formula	space group	system	method	remark	result	experiment
MgGeN2	P3m1	-0.75% biaxial strain in the (0001) plane	MS2	-	calculated electronic band gap 0.4 eV	MgGeN2 (Pna21): band gap = 4.28 eV (film, optical transmittance)
BiNbSe4	-	atomically thin sheet, -0.75% in-plane uniaxial strain perpendicular to the shortest lattice vector	LDA	-	E_vac − EF 5.7 eV	-
In3Al5N8	P3m1	-	r²SCAN	-	conduction-band effective mass 0.25 m_e	-
hexagonal VReS2Te2	P-6m2, No. 187	under 1 GPa	rev-vdW-DF2	-	magnetization M 0.1 μ_B/atom	-
trigonal Al2NP	P3m1, No. 156	biaxially strained by +1% in the (0001) plane	PBEsol	-	mean atomic volume 15 A^3/atom	-
tetragonal CrNbN2	P4/mmm, No. 123	+1.6% [001] uniaxial strain	PW91	-	magnetization M 0.6 μ_B/atom	-
rhombohedral Ru2PdNi2Si10	R3m, No. 160	-	vdW-DF-C09	-	mean atomic volume 15 A^3/atom	-
monoclinic Lu4O3Se3	Cm, No. 8	-	PBE	-	E_f -2.7 eV per atom	-
monoclinic PdAg2Cu3Sn2	Pm, No. 6	-0.8% [100] uniaxial strain	LDA	doubtful	strain energy per atom 0.235 meV per atom	-
monoclinic Pt3NiGe2Si2	Pm, No. 6	+3.6% [010] uniaxial strain	PBE	-	calculated electronic band gap 0.0 eV	-
face-centered cubic Co	-	-	r2SCAN+rVV10	-	near-Fermi-level density of states (DOS, window half-width ≈ 0.2 eV) 0.650 states/eV per atom; mean magnitude of the group velocity on the Fermi surface 5.401 10⁵ m/s; spin polarization near the Fermi level -61.08 %; maximum local spin moment 1.886 μ_B	Co (cubic close-packed (fcc), nanocrystalline, Fm-3m): ordered moment = 1.8 μB (film, 21.6 nm, for Co, 300 K, SQUID magnetometry)
wurtzite ZnSe	-	biaxially strained by +1.5% in the (0001) plane	PBE	-	mean atomic volume 24 A^3/atom	unstrained ZnSe (P63mc): volume = 22.39 Å³/atom (diffraction)
Ba4Zn2AsPBi2	Cm	-	PBE	-	shortest bond length from Bi to its first coordination sphere 2.896 Å; longest Bi–neighbour distance in the first coordination sphere 2.931 Å	-
Bi2RuFeO6	C2/m	-	LAK	-	calculated electronic band gap 0.0 eV	-
tetragonal Pb2NbTiO6	P4/mmm, No. 123	-	SevenNet-0 (machine-learned potential)	-	softest optical mode frequency at q = 0 (negative if unstable) -60.56 cm^-1	-
α-CsPbCl3	-	-	PET-OMat-S (machine-learned potential)	-	longitudinal acoustic velocity (polycrystalline average) 2.961 km/s; vt (polycrystal) 1.547 km/s; Debye temperature from elastic constants 153.6 K	longitudinal speed of sound = 2.594 km/s (cubic perovskite, single crystal, 323 K, isotropic Hill average from single-crystal elastic constants, ultrasonic pulse), transverse speed of sound = 1.166 km/s (cubic perovskite, single crystal, 323 K, isotropic Hill average from single-crystal elastic constants, ultrasonic pulse), Debye temperature = 119 K (cubic perovskite, 323 K, from elastic constants, from Hill average velocities, pulse ultrasonic elastic constants)
PtNiCu	P3m1	-	MACE-MPA-0 (machine-learned potential)	-	mean atomic volume 13 A^3/atom	-
TaGa	P4/mmm	-	r²SCAN	-	near-Fermi-level density of states (DOS, window half-width ≈ 0.2 eV) 0.395 states/eV per atom; mean magnitude of the group velocity on the Fermi surface 6.670 10⁵ m/s	-
orthorhombic ScGe	Cmcm, No. 63	-	PBEsol	-	mean atomic volume 19 A^3/atom	-
Zn2GeHfO6	R3	-	MACE-MPA-0+D3(BJ) (machine-learned potential)	-	E_f -2.2 eV per atom	-
AgTe3	Im-3m	+1.5% uniaxial strain along [111], other dimensions held	LDA	doubtful	near-Fermi-level density of states (DOS, window half-width ≈ 0.2 eV) 0.386 states/eV per atom; mean magnitude of the group velocity on the Fermi surface 8.429 10⁵ m/s	-
trigonal ScBi3O6	P-3m1, No. 164	-	PBE	-	D_calc 7.710 g/cc; average nearest-neighbor distance ⟨dNN⟩ 2.296 Å; lattice parameter along the a axis 3.800 Å; cell length c 13.22 Å; d_avg (Bi site to first-shell neighbours) 2.362 Å	-
rhombohedral MoCoAl10	R-3, No. 148	-0.5% [1-100] uniaxial strain	PBE	-	near-Fermi-level density of states (DOS, window half-width ≈ 0.4 eV) 0.453 states/eV per atom	-
VCrCl6	-	atomically thin sheet, +0.75% equibiaxial in-plane strain	PBEsol	-	E_vac − EF 5.8 eV	-